Calculated properties

HSE06 hybrid DFT run on Hf2ThO6 [P21/c, no. 14] finished: calculated electronic band gap = 5.82 eV
HSE06 hybrid DFT run on Sr3SiO [P63cm, no. 185] finished: calculated minimum vertical gap between the valence and conduction bands = 1.57 eV, calculated band gap including spin-orbit coupling = 1.46 eV, volumetric mass density = 3.92 g/cm³, energy above the lowest-energy combination of other phases = 56 meV atom⁻¹ [observed: Sr3SiO (Pnma): optical gap 0.84 eV (from a Tauc plot for a direct gap, at room temperature, by diffuse reflectance, on a pressed powder)]
r2SCAN meta-GGA run on Na2LiY2B3N6 [Pn-3m] finished: bulk modulus = 104 GPa
DFT (PBEsol) run on Hf3CuS6 [P31m, no. 157] finished: ΔEf = -1.41 eV atom⁻¹